With DFT-PBEsol, we obtain for a two-dimensional (2D) nanosheet of VMoSe₂Te₂ (remark: doubtful) a work function of 4.83 eV. Calculations on YbH2 in Pnma (-1% uniaxial strain along [100]) with DFT-PBEsol yield a lattice constant c of 6.568 Å, a density of 9.115 g/cm³, a mean distance to the nearest neighbour of 2.232 Å, a shortest distance from Yb to its first shell of neighbours of 2.171 Å, a longest distance from Yb to its first shell of neighbours of 2.494 Å and a mean transverse strain of 0.176 %. As measured, YbH2 (Pnma) has a = 5.871, b = 3.561, c = 6.763 Å (diffraction, on the paper's own axes). As measured, unstrained YbH2 (orthorhombic, Pnma) has a density of 8.09 g/cm³. Calculations on ceria (CeO₂) in Fm3̄m, #225 (under biaxial strain of -1% in the (111) plane) with SevenNet-0 (machine-learned potential) yield an energy relative to the unstrained cell of 1.728 meV/atom and a mean in-plane stress, positive in tension of -2.071 GPa. With DFT-r2SCAN, we obtain for Pb₂Se₂VO₈Cl in P2₁, #4 (under an applied pressure of 4 GPa) a mean electron mass of 1.86 m_e. Calculations on kochkarite (PbBi₄Te₇) (under biaxial strain of +1.5% in the (0001) plane) with PBE+D3(BJ) yield an energy relative to the unstrained cell of 2.825 meV/atom and a mean in-plane stress, positive in tension of 0.911 GPa. With DFT-PBEsol, we obtain for Sn4S5Se3 in Cm an energy of formation of -0.41 eV/atom. With EAM (force field), we obtain for Ti₂CuAl₃ in Cm, #8 (under biaxial strain of -1.5% in the (010) plane) a volume of 16.1 Å³/atom. Calculations on TiVO₄ in P2₁/m, #11 with DFT-r2SCAN yield a mean electron mass of 1.43 m_e.